Simulation summary

Calculations on MnNi2 (space group Immm) with r2SCAN yield a mean atomic volume of 11.4 A^3/atom.
Calculations on zirconium titanium oxide (Zr<sub>2</sub>TiO<sub>6</sub>) (space group Pbcn, orthorhombic) with r2SCAN yield a mean atomic volume of 10.9 A^3/atom.
With r²SCAN+U, we obtain for copper tantalum oxide (CuTaO<sub>3</sub>) (space group C2/m, monoclinic) a mean atomic volume of 13.8 A^3/atom.
With r²SCAN+rVV10, we obtain for lead bismuth telluride (Pb<sub>5</sub>Bi<sub>2</sub>Te<sub>8</sub>) (space group P-3m1, trigonal) a mean atomic volume of 34.4 A^3/atom.
With r2SCAN, we obtain for SnV4O12 (space group C2) a mean atomic volume of 14.7 A^3/atom.
Calculations on K3Cu3P2 (space group R-3m) with r2SCAN yield a mean atomic volume of 23.1 A^3/atom. Measurements on K3Cu3P2 (R-3m) find a volume of 23.53 Å³/atom (diffraction).
Calculations on CaNbO4 (space group P-1) with HSE06 yield a mean atomic volume of 14.1 A^3/atom.
Calculations on Sc10Ge3Sb3 (space group P-62m) with r2SCAN yield a mean atomic volume of 21.5 A^3/atom.
With r²SCANh, we obtain for gahnite (Al<sub>2</sub>O<sub>4</sub>Zn) a mean atomic volume of 9.3 A^3/atom. When it is measured, the volume is 9.44 Å³/atom (diffraction).
Calculations on ordered Mg<sub>0.5</sub>Zn<sub>0.5</sub>S (space group Pna2<sub>1</sub>, orthorhombic) with r²SCANh yield a mean atomic volume of 21.1 A^3/atom.
Calculations on Sc2In4O9 (space group P-3c1) with r²SCANh yield a mean atomic volume of 12.3 A^3/atom.
With r2SCAN, we obtain for spinel MnS<sub>4</sub>Sc<sub>2</sub> a mean atomic volume of 21.3 A^3/atom. When it is measured, the volume is 21.30 Å³/atom (diffraction).
Calculations on silver manganese indium telluride (AgMnInTe<sub>3</sub>) (space group I-42d, tetragonal) with r2SCAN yield a mean atomic volume of 33.1 A^3/atom.
With r²SCAN+U, we obtain for BaMgScF7 (space group P21/c) a mean atomic volume of 13.5 A^3/atom.
Calculations on Al<sub>5</sub>C<sub>3</sub>N (space group P6<sub>3</sub>/mmc, hexagonal) (non-spin-polarized) with r2SCAN yield a mean atomic volume of 11.1 A^3/atom. Measurements on Al5C3N (P63mc) find a volume of 11.22 Å³/atom (diffraction).
Calculations on sodium iron arsenide (NaFe<sub>4</sub>As<sub>2</sub>) (space group R-3m, rhombohedral) with r2SCAN yield a mean atomic volume of 16.3 A^3/atom.
Calculations on olivine-type Mg<sub>2</sub>S<sub>4</sub>Sn with r²SCAN+rVV10 yield a mean atomic volume of 21.6 A^3/atom.
Calculations on cadmium gallium selenide (CdGa<sub>2</sub>Se<sub>3</sub>) (space group C2/m, monoclinic) with r2SCAN yield a mean atomic volume of 26.6 A^3/atom.
Calculations on Li<sub>3</sub>CaGa<sub>2</sub> intermetallic (space group Cmcm, orthorhombic) with r2SCAN yield a mean atomic volume of 19.6 A^3/atom.
Calculations on Mn<sub>13</sub>Fe<sub>2</sub> intermetallic (space group P-1, triclinic) with r2SCAN yield a mean atomic volume of 14.1 A^3/atom.
With r²SCAN+rVV10, we obtain for švenekite (As<sub>2</sub>CaH<sub>4</sub>O<sub>8</sub>) a mean atomic volume of 10.6 A^3/atom. Measurements on As2CaH4O8 (P-1) find a volume of 10.99 Å³/atom (diffraction).
With r2SCAN, we obtain for IKO<sub>3</sub> (space group R3c, rhombohedral) a mean atomic volume of 17.8 A^3/atom. Experiment gives IKO3 (P1) a volume of 17.78 Å³/atom (diffraction).
With r2SCAN, we obtain for CHf<sub>3</sub>Si (space group Cmcm, orthorhombic) a mean atomic volume of 16.4 A^3/atom.
With r²SCAN+U, we obtain for AgNi<sub>2</sub>O<sub>6</sub>Te (space group P1, triclinic) a mean atomic volume of 11.3 A^3/atom.
Calculations on Na2(C3H6O4SCl)2·H2O (space group C2/c) with r²SCAN+rVV10 yield a mean atomic volume of 10.6 A^3/atom. In the lab, Na2(C3H6O4SCl)2·H2O (C2/c) shows a volume of 11.29 Å³/atom (293 K, diffraction).
Calculations on Gd3GaO (space group Pm-3m) with r2SCAN yield a mean atomic volume of 21.5 A^3/atom.
Calculations on CaGeN (space group C2/m) with r2SCAN yield a mean atomic volume of 17.2 A^3/atom.
With r²SCAN+rVV10, we obtain for Ca<sub>2</sub>TlPb<sub>5</sub> intermetallic (space group Pbam, orthorhombic) a mean atomic volume of 28.8 A^3/atom.
Calculations on lithium zirconium fluoride (Li<sub>2</sub>ZrF<sub>6</sub>) (space group P-31m, trigonal) with r²SCAN+D4 yield a mean atomic volume of 10.9 A^3/atom. In the lab, Li2ZrF6 (P-31m) shows a volume of 11.09 Å³/atom (diffraction).
Calculations on Na2ZnGeO4 (space group P2/m) with r2SCAN yield a mean atomic volume of 10.3 A^3/atom. As measured, Na2ZnGeO4 (Pc) has a volume of 13.26 Å³/atom (diffraction).
With r²SCAN+rVV10, we obtain for ordered AgAlTe<sub>0.5</sub>Se<sub>1.5</sub> (space group C2, monoclinic) a mean atomic volume of 25.7 A^3/atom.
Calculations on atokite (Pd<sub>3</sub>Sn) with r2SCAN yield a mean atomic volume of 16.1 A^3/atom. In experiments on Pd3Sn (Pm-3m), the volume is 15.71 Å³/atom (diffraction).